| formula | space group | functional | remark | bulk modulus B [GPa] | experiment |
|---|---|---|---|---|---|
| greenockite (CdS) | - | rVV10 | - | 55 | bulk modulus = 59 GPa (hexagonal, 293 K, polycrystal average from single-crystal data) |
| CuSe3Br | No. 53 | vdW-DF-cx | - | 25 | - |
| hcp Tm | - | BLYP | - | 44 | bulk modulus = 44.5 GPa (CRC handbook value) |
| EuF2 | No. 225 | r²SCAN | - | 77 | bulk modulus = 64.4 GPa (fluorite, 300 K, adiabatic, ultrasonic pulse) |
| B1 MgS | - | r²SCAN | - | 80 | bulk modulus = 78.9 GPa (powder, high-pressure equation of state) |
| scheelite-type ZrGeO4 | - | BEEF-vdW | - | 197 | bulk modulus = 238 GPa |
| SrGeO3 | Pm-3m | r²SCAN | - | 193 | bulk modulus = 203 GPa (powder, synchrotron X-ray diffraction at 22-55 GPa) |
| rutile GeO2 | - | BEEF-vdW, Reuss's bound, as under hydrostatic pressure | - | 188 | bulk modulus = 258.85 GPa (rutile, 293 K, adiabatic, Hill average of single-crystal constants, ultrasonic pulse) |
| eulytine (Bi4Si3O12) | - | B3LYP | - | 51 | - |
| Cr2AlC MAX phase | P63/mmc | PBEsol | - | 203 | bulk modulus = 166 GPa (compression in a diamond-anvil cell) |
| schreibersite (Fe3P) | - | revPBE+D3 | - | 212 | bulk modulus = 162.1 GPa (single crystal, 300 K, single-crystal XRD in a diamond anvil cell with neon) |
| helvine (Be3Mn4Si3O12S) | - | r²SCAN | - | 120 | bulk modulus = 111 GPa (helvite, single crystal, single-crystal compression) |
| 312 MAX phase Ti3GeC2 | - | MS2 | - | 191 | bulk modulus = 179 GPa (anvil cell compression) |
| calcite-type FeCO3 | - | r2SCAN+D3 | D3 may have made this false | 129 | bulk modulus = 120 GPa (siderite, 298 K) |
| CuMnO2 | C2/m | rVV10, Reuss's bound, as under hydrostatic pressure | - | 96 | bulk modulus = 116 GPa (monoclinic distorted delafossite, powder, synchrotron XRD in diamond anvil cell) |
| zinc-blende InAs | - | PET-OMat, Reuss's bound at 300 K, on a structure that the potential relaxed and DFT didn't | - | 47 | bulk modulus = 57.9 GPa (zincblende) |